Computed values

r²SCAN run on Ba₂Ca₂Sn₂As₃P (#8) finished: formation energy = -1.02 eV/atom
PET-OMat-S (machine-learned potential) run on TiCo₂Al₂ (#107) finished: formation energy = -0.51 eV/atom
vdW-DF-cx run on CaLa₂Zn (#71) (remark: doubtful: it includes the strain energy of another functional's geometry) finished: formation energy = -0.09 eV/atom
GGA-PBEsol run on V4O2H7F (P1) finished: formation energy = -0.62 eV/atom
r2SCAN+SOC run on RbBiF₆ (#148) finished: formation energy = -2.33 eV/atom
PET-OMat-S+D3(BJ) (machine-learned potential) run on orthorhombic SiSe2 (Ibam) finished: formation energy = -0.38 eV/atom [experimental value: formation enthalpy = -180 kJ/mol (298 K, thermochemical tables)]
r2SCAN+D3(BJ) run on Ca₂GeP₂ (#36) finished: formation energy = -0.97 eV/atom
GGA-PBEsol run on Y₃Rh₂AgIn₃ (#189) finished: formation energy = -0.67 eV/atom
BLYP run on LaCoN3 (P-1) (remark: doubtful: it includes the strain energy of another functional's geometry) finished: formation energy = -0.66 eV/atom
BEEF-vdW run on TiNbCoSi2 (C2/m) finished: formation energy = -0.73 eV/atom
PET-MAD-S 1.6 (machine-learned potential) run on Sn₄Ge₄Se₇S₅ (#1) (remark: doubtful: it includes the strain energy of another functional's geometry) finished: formation energy = -0.40 eV/atom
r²SCAN run on K2Na2HgAs2 (R-3m) finished: formation energy = -0.52 eV/atom
r²SCAN run on BeZn₃Se₄ (#215) finished: formation energy = -0.85 eV/atom
HSE run on Zr2BiO2 (I4/mmm) (remark: doubtful: it includes the strain energy of another functional's geometry) finished: formation energy = -2.30 eV/atom
r2SCAN+SOC run on Sc₄AuSe₃ (#13) (remark: doubtful: it includes the strain energy of another functional's geometry) finished: formation energy = -1.59 eV/atom
r2SCAN+D3(BJ) run on Sn4Ge3Si3 (Imm2) finished: formation energy = 0.12 eV/atom
PET-MAD-S 1.6 (machine-learned potential) run on KAgLa₂Cd₂F₁₂ (#174) finished: formation energy = -3.29 eV/atom
GGA-PBEsol run on YSc₅C₂ (#12) (remark: doubtful: it relaxed to a cell whose proportions differ from the given one's by over 8%) finished: formation energy = -0.29 eV/atom
r2SCAN+SOC run on Ta4WSe10 (Cm), sheet, 1 layer (remark: doubtful: it includes the strain energy of another functional's geometry) finished: formation energy = -0.84 eV/atom
r²SCAN run on Ta2Re2W3 (Cm) finished: formation energy = -0.15 eV/atom
HSE run on Ru₃CoNiAl₅ (#99) (remark: doubtful: it includes the strain energy of another functional's geometry) finished: formation energy = -0.76 eV/atom
r2SCAN-L run on YAu3Ga2 (C2/m) (remark: doubtful: it includes the strain energy of another functional's geometry) finished: formation energy = -0.51 eV/atom
WC run on SrCaGeO₄ (#63) (remark: doubtful: it includes the strain energy of another functional's geometry) finished: formation energy = -2.60 eV/atom
r2SCAN+rVV10 run on MgPb₄Se₅ (#12) (remark: doubtful: it includes the strain energy of another functional's geometry) finished: formation energy = -0.82 eV/atom
r²SCAN run on NbW3Ni4Ge4 (Pm) finished: formation energy = -0.15 eV/atom
r2SCAN+rVV10 run on CaNi₂Pd₂Ga₆ (#38) (remark: doubtful: it includes the strain energy of another functional's geometry) finished: formation energy = -0.52 eV/atom
HSE run on MgScRhPd (#216) (remark: doubtful: it includes the strain energy of another functional's geometry) finished: formation energy = -1.00 eV/atom
r2SCAN+rVV10 run on Ni₄Mn₃Fe (#139) (remark: doubtful: it relaxed to a cell whose proportions differ from the given one's by over 8%) finished: formation energy = -0.22 eV/atom
PET-OMat-S (machine-learned potential) run on BaYZn₂Ge₂ (#164) finished: formation energy = -0.57 eV/atom
MS-PBEl run on AlAsSiS (P3m1) (remark: doubtful: it includes the strain energy of another functional's geometry) finished: formation energy = -0.51 eV/atom
rMS-RPBEl run on Hf₅Ru₄Zn (#123) (remark: doubtful: it includes the strain energy of another functional's geometry) finished: formation energy = -0.71 eV/atom
MS2 run on Co₂Ni₃Al₅ (#12) (remark: doubtful: it includes the strain energy of another functional's geometry) finished: formation energy = -0.62 eV/atom